First-principles data

1. Sr3In2P4 (strontium indium phosphide) (space group Pnnm, No. 58), (1 0 0)-oriented surface: r2SCAN γ_surf 0.62 J m⁻²
2. magnetite (Fe3O4) (space group Fd-3m): r2SCAN cell volume per atom 10.4 Å³ per atom; vs lab value: volume = 10.57 Å³/atom (diffraction)
3. La3N11Si6 (space group P4bm, No. 100): HSE06 calculated Eg 4.28 eV
4. grattarolaite (Fe3O3(PO4)) (space group R3m): r2SCAN+U (on a learned potential's structures, which DFT didn't relax again where its forces were small, with any size correction from that potential's own relaxations) copper interstitial migration energy along the most favorable pathway 0.444 eV